Calculations on Pt3NiGe2Si2 [Pm] (-1.5% biaxial strain in the (001) plane) with SevenNet-l3i5 (machine-learned potential) yield an energy relative to the unstrained cell of 3.006 meV/atom and a mean in-plane stress, positive in tension of -2.098 GPa.
In experiments on SiC (R3m) at ambient pressure, the volume is 10.33 Å³/atom (diffraction). Calculations on SiC [P63/mmc] (at 10 GPa) with GGA-PBEsol yield a volume of 8.1 Å³ per atom.
Calculations on vacancy-ordered double perovskite Cs2TiCl6 (at 4.5 GPa) with TASK yield an electron effective mass of 2.37 electron masses.
With GGA-PBEsol, we obtain for Co4NiSi10 [R-3m] (+2.4% biaxial strain in (10-10), no Poisson relaxation) a calculated band gap of 0.00 eV.
Calculations on Pb2Bi2Se5 [P-3m1] with r2SCAN+rVV10 yield a volume of 29.0 Å³ per atom.
Calculations on CdGeN2 [P2_1/c] with SevenNet-0 (machine-learned potential) yield a shear modulus (Hill average) of 41.46 GPa, a Young's modulus (Hill average) of 110.8 GPa, a Poisson's ratio (Hill average) of 0.336, a longitudinal speed of sound in a polycrystal of 5.242 km/s, a transverse speed of sound in a polycrystal of 2.603 km/s and an elastic Debye temperature of 357.0 K.
With r2SCAN+D3(BJ), we obtain for P4S5 [P2_1/m] (uniaxially strained by +1.5% along [001], zero transverse strain) a mean distance to the nearest neighbour of 2.108 Å, a shortest distance from S to its first shell of neighbours of 2.102 Å and a longest distance from S to its first shell of neighbours of 2.129 Å.
With PBE+D3(BJ), we obtain for MgI2 [R-3m] ((0001) in-plane biaxial strain of -2.4%) a calculated smallest direct gap of 3.682 eV.
With GGA-PBEsol, we obtain for MgTa2O6 [P4_2/mnm] (+1.6% strain applied along the [001] axis) an energy relative to the unstrained cell of 2.760 meV/atom and a uniaxial stress, positive in tension of 5.003 GPa.
With RPBE, we obtain for Ga3Al3AsP5 [P1] (remark: doubtful) an electron effective mass of 0.48 electron masses.
With r²SCAN, we obtain for ScTaO4 [I-4m2] (+1.5% strain applied along the [100] axis) a calculated smallest direct gap of 3.458 eV.
With optB88-vdW, we obtain for CdSnTe2 [P4mm] a density of states within about 0.2 eV of the Fermi level of 0.373 states/eV per atom and a mean Fermi velocity of 4.447 10⁵ m/s.
When WMoS2Se2 (alloy, P63/mmc) is measured, the optical gap is 1.74 eV (nanostructure, UV-Vis absorbance). Calculations on WMoS2Se2 [P-6m2] ((0001) in-plane biaxial strain of -3%) with DFT-LDA yield a calculated smallest direct gap of 1.432 eV.
With GGA-PBEsol, we obtain for ZrSi5C3Ge3 [Pm] (at 16 GPa) a volume of 13.3 Å³ per atom.
With r2SCAN+rVV10, we obtain for HfZr6TiN8 [P2/m] (remark: doubtful: it includes the strain energy of another functional's geometry) a formation energy of -2.06 eV per atom.
With PET-OMat-S (machine-learned potential), we obtain for W2SiGe3 [Cm] a volume of 18.9 Å³ per atom.